Simulation summary

## 1T-SnSe₂, +1.2% biaxial strain in the (0001) plane
revPBE+D3(BJ) results
lowest zone-centre optic mode frequency (negative when imaginary): 133.8 cm-1

## Ti₂HfBa₃O₉ (Amm2, #38)
PBEsol results
electron band mass: 0.81 m_0

## AlGaO₃ (P2₁, #4), -0.75% uniaxial strain along [100]
PBE results
remark: doubtful
hole eff. mass (directional harmonic avg.): 3.617 m_0

## Zr₂CaPbO₆ (P4/mmm, #123)
LDA results
E_form: -3.1 eV atom⁻¹

## GeSb₂Te₄ (R3̄m, #166), +1.5% biaxial strain in the (10-10) plane
PBEsol results
a: 4.206 Å
lattice constant c: 39.40 Å
density: 6.713 g/cm3
nearest-neighbor distance averaged over all atoms: 2.967 Å
minimum distance from Sb to its nearest neighbors: 2.989 Å
distance from Sb to its farthest first-shell neighbor: 3.184 Å
observed: unstrained GeSb2Te4 (21-layer polytype, R-3m): a = 4.252, c = 41.13 Å (powder, X-ray diffraction); unstrained GeSb2Te4 (stable, layered, R-3m): density 6.467 g/cm³ (calculated from lattice parameters)

## AlGaP₂ (P3m1, #156)
PBE results
density: 3.157 g/cm3
nearest-neighbor distance averaged over all atoms: 2.381 Å
a: 3.884 Å
lattice constant c: 19.16 Å
average distance from the P site to its 4 nearest neighbors: 2.384 Å

## cubic BiNa₃
PET-OMat-S (machine-learned potential) results
G_VRH: 7.58 GPa
VRH Young's modulus: 20.06 GPa
elastic constant C11: 20.70 GPa
elastic constant C12: 17.90 GPa
elastic constant C44: 19.10 GPa
Poisson's ratio (Hill): 0.323

## TaSiC2 (R3m)
MACE-MPA-0 (machine-learned potential) results
V/N: 12 A^3/atom